At the hybrid DFT (HSE06) level, the (11-20) surface of AlGeO3 in P-31m (slab thickness = 9.7 Å) shows a surface energy γ of 1.52 J/m².
At the PBEsol+DMFT level, Fe6NbTa in P4/mmm shows a maximum dynamically screened moment of a d shell in the paramagnetic state of 0.760 μ_B, an instantaneous d-shell moment (maximum over sites) of 1.896 μ_B and a quasiparticle mass enhancement 1/Z of 2.074.
According to DFT (r2SCAN), MnCu4Te4 in I-42m has an E_f of -0.20 eV per atom.
At the r2SCAN+D3(BJ) level, a 2D form of zirconium diselenide in P-6m2 (layer number N = 1) shows a cleavage energy E_cl of 0.64 J/m².
According to r2SCAN+D3(BJ)-ATM, the (110) surface of RhSc4Mg3 in P4/mmm (slab thickness = 11.5 Å) has a largest local magnetic moment (spin contribution) of 0.430 μ_B.
At the hybrid DFT (HSE06) level, a neutral vacancy on the Al sublattice in AlKRbF5 in Pmmm (32-atom simulation cell, with respect to the elemental phases) (remark: doubtful: it includes the strain energy of another functional's geometry) shows an E_form of 18.24 eV.
At the DFT (PBEsol) level, a neutral Hf interstitial in ScHfCu in I4mm (27-atom cell, from the pure elements) shows an E_form of 2.70 eV.
At the DFT (PBEsol) level, Ge-site Si (8-fold site) in hafnium digermanide in C2/c (substitution level 1/20) shows an energy of substitution of -0.09 eV.
At the DFT (r2SCAN) level, a (110) film of Au5CuBi4 (about 12 Å thick, with Sb for the outermost Bi) shows an E_vac − E_F of 4.63 eV.
According to BEEF-vdW, a neutral Zn vacancy in Y3Zn2Ga in P-3m1 (36-atom cell, from the pure elements) (remark: doubtful: it includes the strain energy of another functional's geometry) has an E_form of 1.31 eV.
In experiments on undoped GeO2 (rutile, P42/mnm), the band gap is 4.68 eV (10 K, optical absorption). According to hybrid DFT (HSE06), Ge-site Te in rutile germanium oxide (substitution level 1/8) has a calculated widest band gap in the vicinity of the Fermi level of 1.711 eV and a calculated HOMO-LUMO energy gap ΔE_HL of 1.711 eV.
At the optB86b-vdW level, the (110) surface of Al2MnCr in P4mm (slab thickness = 10.2 Å) shows an E_vac − E_F of 4.67 eV.